Compound & Space group & Case & lab value & Theory & Remark & Mean atomic volume [A^3/atom] \\
\hline
Al₂ZnPt₅ & Cmmm & - & - & DFT-r2SCAN & - & 14.5 \\
Co₂LaGe₂ & I4/mmm & - & - & DFT-PBEsol & - & 16.5 \\
KLaZrSnO6 & I-4 & +1% biaxial strain in the (110) plane & - & DFT-PBEsol & - & 13.6 \\
Ga2SnTe & I-42d & +1.5% uniaxial strain along [100] & - & PET-OMat-S (machine-learned potential) & - & 31.6 \\
CuZrMg₂ & I4/mmm & - & - & DFT-r2SCAN & - & 19.1 \\
VKCs₂Br₆ & Fm3̄m & - & - & DFT-PBEsol & - & 34.8 \\
Ni₂CoTi & P4/mmm & under biaxial strain of -2% in the (001) plane & - & DFT-PBEsol & - & 10.9 \\
wolframite-type VInO₄ & - & under biaxial strain of +1% in the (100) plane & unstrained VInO4 (Cmcm): volume = 13.53 Å³/atom (diffraction) & DFT-r2SCAN & - & 11.1 \\
C₄Cl₄S₃ & P1̄ & under biaxial strain of +1.5% in the (001) plane & unstrained C4Cl4S3 (P-1): volume = 21.18 Å³/atom (180 K, diffraction) & MACE-MPA-0+D3(BJ) (machine-learned potential) & doubtful: it relaxed to a cell whose proportions differ from the given one's by over 8% & 22.9 \\
RePd6Au2 & C2/m & +0.5% biaxial strain in the (010) plane & - & DFT-r2SCAN & - & 15.4 \\
BaPd3Ge & I4mm & - & - & DFT-PBEsol & - & 20.1 \\
hexagonal Ta₂N & P3̄1m & [11̄00] axis strained uniaxially by +1.2% & - & DFT-r2SCAN & - & 13.4 \\
S & Cmcm & - & S (Fddd): volume = 25.52 Å³/atom (diffraction) & rev-vdW-DF2 & - & 23.5 \\
Al4SiS4 & Cc & - & - & DFT-PBEsol & - & 20.0 \\
CdCoFe₁₄ & Cmmm & under biaxial strain of -1.2% in the (001) plane & - & DFT-PBEsol & - & 11.3 \\
Al₂Au₃PdCa₂ & P3m1 & - & - & DFT-HSE06 & - & 20.8 \\
CoMoSi & F4̄3m & - & - & DFT-r2SCAN & - & 14.0 \\
CoIn3 & P42/mnm & -0.8% biaxial strain in the (100) plane & unstrained CoIn3 (P42/mnm): volume = 20.68 Å³/atom (diffraction) & DFT-PBEsol & - & 19.9 \\
Pd₁₂Mo & Im3̄ & - & - & PET-OMat-S (machine-learned potential) & - & 15.8 \\
Sc₂GeSe₄ & P1 & ordered P1 structure with 61% unlike-atom pairs & - & PET-OMat-S (machine-learned potential) & - & 24.6 \\
InSiS₃ & P3̄1m & [11̄00] axis strained uniaxially by +2% & - & MACE-MPA-0+D3(BJ) (machine-learned potential) & - & 21.8 \\
Sc2Mn3Ga & R-3m & at 5 GPa & - & PET-OMAD-S (machine-learned potential) & - & 13.6 \\
Xe & Fm3̄m & - & - & HSE06+D3 & - & 72.4 \\
Cu₂Ni₅Ti & I4/mmm & under biaxial strain of -0.8% in the (001) plane & - & MACE-MPA-0 (machine-learned potential) & - & 11.6 \\